Benchmark for C2HgN2 (I-42d)

Highest zone-center phonon (calculated without LO-TO splitting)
- lab: 2194 cm⁻¹ (infrared spectroscopy)
- calculated, rVV10: 2188 cm⁻¹
- calculated, r2SCAN+D3(BJ): 2266 cm⁻¹
- calculated, r2SCAN+rVV10: 2259 cm⁻¹
- calculated, PET-OMAD-S+D3(BJ) (machine-learned potential): 2227 cm⁻¹
- calculated, HSE06+D3(BJ): 2319 cm⁻¹

Formation energy
- lab: 269 kJ/mol, or 0.558 eV/atom (formation enthalpy, tetragonal)
- lab: 63 kcal/mol, or 0.546 eV/atom (formation enthalpy, 298 K)
- calculated, r2SCAN+rVV10: 0.566 eV/atom
- calculated, r2SCAN+D4: 0.556 eV/atom

Volume
- lab: 20.90 Å³/atom (diffraction)
- lab: 20.64 Å³/atom (diffraction)
- calculated, r2SCAN+rVV10: 19.6 Å³/atom
- calculated, r2SCAN+D4: 20.2 Å³/atom
- calculated, PET-OMAD-S+D3(BJ) (machine-learned potential): 20.13 Å³/atom
- calculated, HSE06+D3: 20.89 Å³/atom
- calculated, optPBE-vdW: 21.22 Å³/atom
- calculated, r2SCAN+D3(BJ): 19.87 Å³/atom
- calculated, HSE06+D3(BJ): 20.31 Å³/atom
- calculated, rVV10: 20.34 Å³/atom

Lattice constant a
- lab: 9.68 Å (tetragonal)
- lab: 9.643 Å (diffraction)
- calculated, HSE06+D3: 9.638 Å
- calculated, r2SCAN+D3(BJ): 9.588 Å

Lattice constant c
- lab: 8.896 Å (single crystal)
- lab: 8.9 Å (tetragonal)
- lab: 8.94 Å (F1_1 type)
- lab: 8.88 Å (diffraction)
- calculated, HSE06+D3: 8.994 Å
- calculated, r2SCAN+D3(BJ): 8.715 Å

Density
- lab: 4 g/cm³ (given as specific gravity)
- calculated, r2SCAN+rVV10: 4.28 g/cm³
- calculated, HSE06+D3: 4.016 g/cm³
- calculated, r2SCAN+D3(BJ): 4.189 g/cm³
- calculated, r2SCAN+D4: 4.15 g/cm³